Calculations on wurtzite zinc sulfide (+2.25% biaxial (0001) strain at constant perpendicular cell length) with PET-OMat-S (machine-learned potential) (remark: without LO-TO splitting) yield a maximum zone-center phonon frequency (no LO-TO splitting) of 308 cm^-1. In the lab, unstrained ZnS (F-43m) shows a highest zone-centre phonon of 276.9 cm⁻¹ (inelastic neutron scattering at room temperature).
With PET-OMAD-S (machine-learned potential), we obtain for potassium tantalate (space group Pm3̄m, cubic) (at a pressure of 2 GPa) (remark: without LO-TO splitting) a maximum zone-center phonon frequency (no LO-TO splitting) of 540 cm^-1. Experimentally, KTaO3 (cubic perovskite, Pm-3m) at ambient pressure has a highest zone-centre phonon of 838 cm⁻¹ (295 K, infrared reflectance).
With GGA-PBEsol, we obtain for HfWN2 (space group P-6m2) (remark: without LO-TO splitting) a maximum zone-center phonon frequency (no LO-TO splitting) of 592 cm^-1.
Calculations on LaCu₂ (space group P6/mmm, hexagonal) (at a pressure of 7.5 GPa) with GGA-PBEsol (remark: without LO-TO splitting) yield a maximum zone-center phonon frequency (no LO-TO splitting) of 214 cm^-1.
Calculations on 6H-silicon carbide (space group P6₃mc, hexagonal) with GGA-PBEsol (remark: without LO-TO splitting) yield a maximum zone-center phonon frequency (no LO-TO splitting) of 931 cm^-1. As measured, SiC (3C (zinc blende), F-43m) has a highest zone-centre phonon of 797.5 cm⁻¹ (292 K, FTIR reflectance).
With PET-OMAD-S (machine-learned potential), we obtain for half-Heusler ScPtSb (space group F4̄3m, cubic) (remark: without LO-TO splitting) a maximum zone-center phonon frequency (no LO-TO splitting) of 226 cm^-1.
Calculations on rock-salt TaC (space group Fm-3m) with GGA-PBEsol (remark: without LO-TO splitting) yield a maximum zone-center phonon frequency (no LO-TO splitting) of 561 cm^-1.
With PET-OMat-S (machine-learned potential), we obtain for Mo₃Ru₂Al (space group P4/mmm, tetragonal) (remark: without LO-TO splitting) a maximum zone-center phonon frequency (no LO-TO splitting) of 338 cm^-1.